Simulation summary

Crystal, Space group, Theory, Remark, Result, experiment
corundum-type Mg4O9Ta2, -, r2SCAN+rVV10, -, computed bandgap energy 4.83 eV, -
CoZr2, I4/mcm, PBE0, -, ΔHf -0.14 eV/atom, "formation enthalpy -79.19 kJ/mol (298 K, direct synthesis calorimetry)"
DyFeO3, Pnma, revPBE+D3, -, ΔHf -2.42 eV/atom, formation enthalpy -1379 kJ/mol (compiled experimental thermochemistry)
cubic zirconium tungstate, P213, PBE+D3, D3 may have made this false, average volume per atom 17.9 Å3/atom, volume 17.44 Å³/atom (diffraction)